First-principles data

Hf5Fe [C2/m] was studied in r2SCAN, where its V/N equals 19.9 Å³ per atom. Zr2N2Te [Immm] (biaxially strained by +1% in the (001) plane) was studied in HSE06, where its V/N equals 19.7 Å³ per atom. Mg2CdZnS4 [Cm] (at 1.5 gigapascals) was studied in r2SCAN, where its hole effective mass (harmonic mean over directions) equals 0.548 mₑ. Within OFR2, C7H7ClO4 [P-1] (at 1 gigapascals) (remark: doubtful) is found to have an electron band mass of 6.43 mₑ. Within HSE06, Cu2PtAl3 [P4/mmm] is found to have a V/N of 13.8 Å³ per atom. Within r2SCAN, TaNiGe [Imm2] is found to have a mean density of states in a window of roughly ±0.2 eV centred on EF of 0.444 states/eV per atom and an energy relative to the Pnma phase of 73.20 meV/atom. Mg2Ga2Sn3 [P-1] was studied in PBEsol, where its V/N equals 23.2 Å³ per atom. Within AM05, Sr2RhAl [R3m] is found to have a mean density of states in a window of roughly ±0.2 eV centred on EF of 0.698 states/eV per atom and a Fermi velocity averaged over the Fermi surface of 3.902 10⁵ m/s. Within PBEsol, Pd2CuGa [P4/mmm] (biaxially strained by +0.8% in the (001) plane) is found to have a lowest optical phonon frequency at Γ (imaginary shown as negative) of 110.1 cm^-1. C26H10F4S4 [P21/c] (at 1 gigapascals) was studied in r²SCAN+rVV10 (remark: doubtful), where its hole effective mass (harmonic mean over directions) equals 4.317 mₑ. Ti2Mg5 [R-3m] was studied in EAM (force field), where its lowest optical phonon frequency at Γ (imaginary shown as negative) equals 43.47 cm^-1. KRhF6 [R-3] was studied in r²SCAN+SOC, where its magnetic moment per atom equals 0.25 μB per atom. Within GW (G0W0 from LDA), InBr [Cmcm] is found to have a theoretical minimum direct band gap of 1.667 eV. When it is measured, the smallest direct gap is 2.33 eV (2 K, polarised reflection). Within PBEsol+DMFT, Pb2NbN3 [C2/c] is found to have a max. long-lived d moment (PM state) of 0.017 μB and a largest unscreened (instantaneous) d-shell local moment of 1.531 μB. Within PBEsol, Gd2B3C2 [Cmmm] (+0.75% uniaxial strain along [001]) is found to have a V/N of 12.1 Å³ per atom. Ti3Sn [Pm-3m] (biaxially strained by +0.8% in the (001) plane) was studied in WC, where its theoretical energy gap equals 0.00 eV.